Computed values

DFT (r2SCAN) predicts that AuRhGeS4 [Imma] has a volume of 18.5 Å³ per atom.
DFT (PBEsol) gives cubic HfFe$_{4}$Zr [F-43m] a bulk modulus of 179 GPa.
MACE-MPA-0 (machine-learned potential) predicts that trigonal Fe$_{3}$Pt$_{2}$Ni$_{5}$ [P3m1] (remark: without LO-TO splitting) has a highest zone-center phonon of 255 cm⁻¹.
PET-OMAD-S+D3(BJ) (machine-learned potential) predicts that orthorhombic CS$_{2}$ (carbon disulfide) [Cmce] (at p = 4 GPa) has a volume of 18.1 Å³ per atom.
PET-OMAD-S+D3(BJ) (machine-learned potential) gives monoclinic Y$_{3}$Al$_{3}$In$_{2}$N$_{8}$ [P2/m] a volume of 11.7 Å³ per atom.
DFT (r2SCAN) gives BaGdS2 [R-3m] a magnetic moment of 1.78 μB per atom.
PBEsol+SOC predicts that cubic Sr$_{2}$HfFeO$_{6}$ [Fm-3m] has a density of states within about 0.2 eV of the Fermi level of 0.361 states/eV per atom, a largest spin moment on one atom of 1.656 μB and a largest orbital moment on one atom, in size of 0.056 μB.
DFT (LDA) predicts that orthorhombic Pd$_{3}$Au$_{3}$In$_{2}$ [Pmmm] (remark: doubtful: the k-mesh, or the interpolation on it, may be too coarse) has a density of states within about 0.2 eV of the Fermi level of 0.380 states/eV per atom.
DFT (PBEsol) gives La2Rh4PdAs3 [P-4m2] a density of states within about 0.2 eV of the Fermi level of 0.576 states/eV per atom.
HSE06+D3(BJ) gives orthorhombic CSe$_{2}$ (carbon diselenide) [Pbcn] a computed smallest direct gap of 2.936 eV.
DFT (PBEsol) gives rhombohedral LaGaB$_{2}$O$_{6}$ [R-3] a lowest optical phonon at the zone centre (negative if imaginary) of 97.69 cm⁻¹, a mean electronic relative permittivity of 3.661, a long-wavelength refractive index (mean over directions) of 1.913 and a birefringence (extraordinary less ordinary index) of -0.095.
DFT (PBEsol) gives rhombohedral bismuth ferrite ((11-20) biaxial strain, ε$_{∥}$ = +2%, ε$_{⊥}$ = 0) (remark: doubtful) an electron effective mass of 6.41 electron masses.
DD-RSH-CAM gives rhombohedral ZrSeHBr [R3m] a computed smallest direct gap of 2.900 eV.
HISS predicts that AlTa2W8 [C2/m] has a volume of 16.0 Å³ per atom.
CHGNet 0.3.0 (machine-learned potential) gives tetragonal TiAg$_{3}$ [I4/mmm] a bulk modulus of 117 GPa.
rVV10 gives monoclinic Cu$_{3}$Ag$_{6}$In$_{2}$ [C2/m] a density of states within about 0.4 eV of the Fermi level of 0.291 states/eV per atom.
DFT (PBEsol) gives Cs2ThBr6 (cesium thorium bromide) [No. 225] a computed band gap of 4.13 eV.
WC gives La3Au3Bi2AsH3 [R3] (remark: doubtful: it includes the strain energy of another functional's geometry) a formation energy of -0.70 eV per atom.
r²SCAN+rVV10 gives hexagonal Hf$_{6}$NiBi$_{2}$ [P-62m] a computed band gap of 0.00 eV.
DFT (LDA) predicts that tetragonal Br (bromine) [I4/mmm] has a volume of 26.4 Å³ per atom. As measured, Br (Cmce) has a volume of 31.89 Å³/atom (5 K, diffraction).
DFT (PBEsol) gives tetragonal BaSrTi$_{2}$O$_{6}$ (BST50) [P4mm] ((001) in-plane biaxial strain of +1.6%) a lattice constant a of 3.991 Å, a lattice constant c of 7.807 Å, a density of 5.563 g/cm³, a mean distance to the nearest neighbour of 2.113 Å and a strain normal to the (001) plane of -1.486 %.
rMS-RPBEl predicts that orthorhombic V$_{2}$NiAl$_{2}$B$_{2}$ [Cmmm] has a computed band gap of 0.00 eV.
M11 gives Pb3ZnSSe3 [Amm2] (at 1 GPa) a computed band gap of 5.12 eV.
optB88-vdW predicts that triclinic AuBiS [P1] (lattice fixed to that of CuBiS) has a density of states within about 0.2 eV of the Fermi level of 0.069 states/eV per atom.
DFT (r2SCAN) gives Mg2PSb3 [Cmc21] a computed band gap of 0.34 eV.
HSE06+D3 predicts that trigonal Zr$_{2}$TiS$_{4}$Se$_{2}$ [P3m1] (+2% axial strain in the [11-20] direction) has a lattice constant a of 3.626 Å, a lattice constant c of 18.11 Å, a density of 4.113 g/cm³, a mean distance to the nearest neighbour of 2.533 Å, a shortest distance from Se to its first shell of neighbours of 2.656 Å and a longest distance from Se to its first shell of neighbours of 2.677 Å.
DFT (r2SCAN) predicts that orthorhombic Mn$_{3}$Fe$_{3}$PdNi [Cmcm] (at p = 1.5 GPa) has a density of states within about 0.4 eV of the Fermi level of 0.666 states/eV per atom, a spin polarisation near the Fermi level of -59.66 % and a largest spin moment on one atom of 3.573 μB.
DFT (r2SCAN) gives cubic Cr$_{3}$Ge [Fm-3m] ((111) in-plane biaxial strain of -1%) a magnetic moment of 0.50 μB per atom.
HISS predicts that Ge4Si7C [P3m1] (-1.5% biaxial strain in the (0001) plane) has a volume of 18.5 Å³ per atom.
DFT (PBEsol) gives monoclinic Cu$_{2}$SO$_{3}$ [P2$_{1}$/c] an electron effective mass of 1.70 electron masses.
hybrid DFT (HSE06) predicts that rhombohedral Li$_{2}$SnF$_{6}$ (lithium hexafluorostannate) [R3] has a computed smallest direct gap of 7.954 eV.
r²SCAN+D3(BJ) gives hexagonal N (nitrogen) [P6$_{3}$/mmc] (at p = 1.5 GPa) a volume of 16.6 Å³ per atom.